First-principles data

NaAg4I5 (space group C2/m) by GFN1-xTB (tight binding) (remark: without LO-TO splitting) => highest-frequency Γ mode without LO–TO splitting 169 cm⁻¹
YPS4 (yttrium thiophosphate) (space group I-4) by HSE03 => calculated energy band gap 2.59 eV
MoSeS (molybdenum sulfide selenide) (space group P-3m1), +1.2% biaxial strain parallel to (0001) by PBE+D3(BJ) (remark: without LO-TO splitting) => highest-frequency Γ mode without LO–TO splitting 436 cm⁻¹ [experiment: MoSeS (Janus 2H-type monolayer, P3m1): highest zone-centre phonon = 444 cm⁻¹ (monolayer, 10 K, Raman)]
SrEuCuO4 (space group I4mm) by DFT (r2SCAN) => average volume per atom 12.6 Å3/atom
Hf3NbO8 (space group Pm-3m), +3% biaxial strain in the (001) plane, other dimensions held by PET-OMat-S (machine-learned potential) => energy difference ΔE with respect to the unstrained lattice 34.83 meV atom⁻¹, mean in-plane stress σ∥ (positive = tensile) 16.65 GPa
wurtzite zinc sulfide, from an initial WZ structure by HSE06@PBE => calculated Eg (direct) 3.467 eV [experiment: band gap = 3.91 eV (2H, 2 K, gap at Gamma)]
In2HfTaSi2 (space group P-3m1) by DFT (PBEsol) (remark: doubtful: it includes the strain energy of another functional's geometry) => formation energy from the elements 0.14 eV atom⁻¹
MoAg (space group Cmmm), uniaxial strain ε = -2.4% along [100] by DFT (PBEsol) => lowest zone-centre optic mode frequency (negative when imaginary) 69.23 cm⁻¹
HfNbSi4 (space group F222) by DFT (LDA) => near-Fermi-level density of states (DOS, window half-width ≈ 0.2 eV) 0.229 states/eV per atom
MoWAl2N4 (space group P3m1) by PET-MAD-S 1.6 (machine-learned potential) => average volume per atom 11.1 Å3/atom
Zr4Pt3NiGe4 (space group R3m) by DFT (r2SCAN) => calculated Eg (direct) 1.444 eV
TiMo3S6Se2, ultrathin sheet, in-plane strain: +1%, biaxial by DFT (PBEsol) (remark: doubtful) => ionization potential (IP) 5.86 eV
LiHgP (space group F-43m), +1% biaxial strain parallel to (111) by PET-MAD-S 1.6+D3(BJ) (machine-learned potential) => average volume per atom 18.8 Å3/atom
In3GaSe3S (space group P3m1), -0.5% biaxial strain parallel to (0001) by PBE+D3(BJ) => strain component in the direction normal to (0001) 0.317 %
AgAl (space group Pmmn), +2.4% biaxial strain parallel to (010) by DFT (PBEsol) (remark: doubtful: it includes the strain energy of another functional's geometry) => energy difference ΔE with respect to the unstrained lattice 11.41 meV atom⁻¹
CoPt2Si6 (space group Immm) by MACE-MPA-0 (machine-learned potential) => average volume per atom 15.2 Å3/atom